With r2SCAN meta-GGA, we obtain for LiScO2 (lithium scandate) (I4_1/amd) a mass density of 3.44 g/cc, an energy above the lowest-energy combination of other phases of -68 meV/atom and a cohesive energy per atom of 6.06 eV atom⁻¹. With DFT (PBE), we obtain for Ni3TiS5 (P-3m1) a volume of 17.4 Å3/atom. With DFT (PBE), we obtain for a TlNi2Se2(001) slab (I4/mmm) (different surface termination, without spin polarization) a surface energy γ of 0.22 J m-2. With r2SCAN meta-GGA, we obtain for YTiSi (P4/nmm) a ΔH_f of -0.74 eV atom⁻¹. Calculations on BaErCuSe3 (Cmcm) with HSE06 hybrid DFT (remark: 4f levels left out) yield a calculated smallest direct gap of 2.04 eV. Calculations on zircon-type erbium phosphate with r2SCAN meta-GGA yield a mean surface energy of the equilibrium morphology of 1.00 J m-2, a fractional area of the dominant set of symmetry-equivalent faces on the Wulff polyhedron of 63 %, a flatness of the equilibrium crystal shape of 1, an elongation of the equilibrium crystal shape of 1.76, a Wulff crystal sphericity of 0.84 and an E_f of a 5 nm nanoparticle of -3.234 eV atom⁻¹. Calculations on L12 HfPt3 (Pm-3m) (no spin) with r2SCAN meta-GGA yield a volume of 16.0 Å3/atom. In the lab, HfPt3 (P63/mmc) shows a volume of 15.83 Å³/atom (diffraction). Calculations on a doped AlP layer (d = 1.05 µm, N = 1·10¹⁵ cm⁻³) with DFT (PBEsol) yield a formation energy with respect to the binary compounds of 0.0 meV/atom.